Simulation summary

- CaCuP2 (Cmcm), (100) facet, 10.2 Å film: HSE06 work function 3.9 eV
- baddeleyite-type titanium(IV) oxide (P21/c), Lu-on-Ti substitution, 1 in 8: GGA-PBEsol (remark: doubtful) total spin moment ms of the cell 0.095 μB, maximum atom-resolved spin moment 0.014 μB
- AgSnBi (F-43m), Au-on-Ag substitution, 25% Au: WC (remark: doubtful) N(E) within ~0.4 eV of EF 0.355 states/eV per atom
- RbScTe2 (R-3m), (11-20) facet, 6.4 Å film: LDA ionization potential (IP) 4.1 eV
- ScZrP2 (P4/mmm), As-on-P substitution (next to 2 Sc and 4 Zr), 1 in 16: HSE06 (remark: doubtful: it includes the strain energy of another functional's geometry) ΔE_sub 0.4 eV
- spinel Mg2VO4: r2SCAN+SOC N(E) within ~0.4 eV of EF 0.365 states/eV per atom, maximum atom-resolved spin moment 1.012 μB, max. abs. orbital moment on a single atom 0.018 μB
- 2H-carborundum, Cu-on-Si substitution, 1 in 36: GGA-PBEsol (remark: doubtful: the moment doesn't fit the electron count, so bands are partly filled on this k-mesh) calculated widest gap in the density of states around EF 1.503 eV, calculated electronic gap between occupied and empty levels 0.000 eV; vs expt.: undoped SiC (2H, P63mc): band gap = 3.2 eV
- HfWC (P31m), neutral W-on-Hf antisite, 27-atom cell, from the pure elements: r2SCAN+SOC (remark: doubtful: it includes the strain energy of another functional's geometry) formation energy 1.0 eV
- ilmenite-type zinc tin trioxide (R-3), Se-on-Sn substitution, 1 in 8: LDA calculated widest gap in the density of states around EF 1.207 eV, calculated electronic gap between occupied and empty levels 1.207 eV; vs expt.: undoped ZnSnO3 (R-3): band gap = 3.7 eV (powder, optical absorption)
- AgCu4Al2 (I4/mmm): r²SCAN unit-cell edge length a 2.995 Å, lattice parameter c 20.36 Å, density ρ 7.567 g/cc, mean NN distance 2.541 Å, shortest interatomic distance 2.508 Å
- LaYSi2 (Amm2): HSE06 longitudinal wave velocity of the polycrystalline aggregate 5.569 km/s, transverse wave speed cT in a polycrystalline solid 3.367 km/s, elastic-constant Debye temperature TD 385.7 K
- zinc-blende cadmium(II) selenide (F-43m): Stillinger-Weber (force field) mean atomic volume 28 Å3/atom; vs expt.: CdSe (P63mc): volume = 28.05 Å³/atom (diffraction)
- La3Pt2In3 (P-62m), Ca-on-La substitution, 1 in 9: SCAN+rVV10 N(E) within ~0.4 eV of EF 0.582 states/eV per atom
- Ti4In (Immm), (010) facet, 5.8 Å film: r2SCAN+SOC work function 3.8 eV
- Hg3STe2 (Imm2): GGA-PBEsol bulk modulus 46 GPa
- ordered Sc0.4Ga0.2Al0.4N (R3m): HSEsol calculated widest gap in the density of states around EF 2.156 eV, calculated electronic gap between occupied and empty levels 2.156 eV
- ScAgZnAl (F-43m): SevenNet-0 (machine-learned potential) C11 84.27 GPa, C12 86.08 GPa, C44 14.93 GPa
- ordered Cd0.75Zn0.25S0.75Se0.25 (Amm2), Hg-on-Cd substitution (next to 2 S and 2 Se), 1 in 12: GGA-PBEsol ΔE_sub 0.8 eV
- ordered FeS0.5Se0.5 (P4mm), neutral Se vacancy defect, 32-atom cell: rVV10 (remark: doubtful) average outward movement of the atoms coordinating the defect site -0.041 Å, maximum atomic displacement in the host lattice 0.113 Å
- ordered Zn0.5Hg0.5Se (Cm): PBEsol+D3 mean atomic volume 25 Å3/atom
- SrCa3Cu2Sb2 (P-4m2): HSE06 mean atomic volume 27 Å3/atom
- Ni4Al, (001) film, about 7 Å thick: vdW-DF-cx (remark: doubtful: a missing or small moment may come from starting with too little spin, or none) N(E) within ~0.2 eV of EF 1.612 states/eV per atom
- CSi7 (C2/m), (100) facet, 11.2 Å film: vdW-DF-cx (remark: doubtful: it includes the strain energy of another functional's geometry) surface energy -0.4 J/m^2
- Co3Si (Cmcm): GGA-PBEsol magnetization M 0.7 μB/atom
- TlSe-type In0.5Ga0.5Se (I4/mcm), (100) facet, 4.1 Å film: r²SCAN mean NN distance 2.574 Å, extent of the slab's atomic coordinates along the surface normal 2.578 Å, shortest interatomic distance 2.420 Å
- In2Te2S3 (C2/m): HSE06+D3 density ρ 4.722 g/cc, mean NN distance 2.595 Å, unit-cell edge length a 13.30 Å, length of lattice vector b 3.891 Å, lattice parameter c 9.537 Å, β (conventional cell) 124.1 degrees
- HfZr12Zn3 (P4/mmm), neutral Zr vacancy defect (site 2 of 5), 32-atom cell: r2SCAN+rVV10 N(E) within ~0.4 eV of EF 0.978 states/eV per atom
- NbW3Se7Te (P3m1), neutral Se vacancy defect (site 4 of 7), 48-atom cell: optB88-vdW N(E) within ~0.4 eV of EF 0.162 states/eV per atom
- η-trimanganese dinitride, vanadium-on-Mn substitution (5-fold site), 6.67% V: GGA-PBEsol (remark: not the ground state; doubtful) N(E) within ~0.4 eV of EF 0.792 states/eV per atom, degree of spin polarisation around EF -11.90 %, total spin moment ms of the cell 29.15 μB, maximum atom-resolved spin moment 2.403 μB
- Rb2ZrCl4Br2 (C2/m): GGA-PBEsol formation enthalpy -1.9 eV atom⁻¹
- Ti5Co6Zn (Immm), (001) surface, 6.2 Å film: r²SCAN (remark: doubtful) work function 4.5 eV
- Ba2IrNiO6 (Fm-3m), Co-on-Ni substitution, 1 in 4: r²SCAN (remark: doubtful: two programs disagree under PBEsol) ΔE_sub -0.1 eV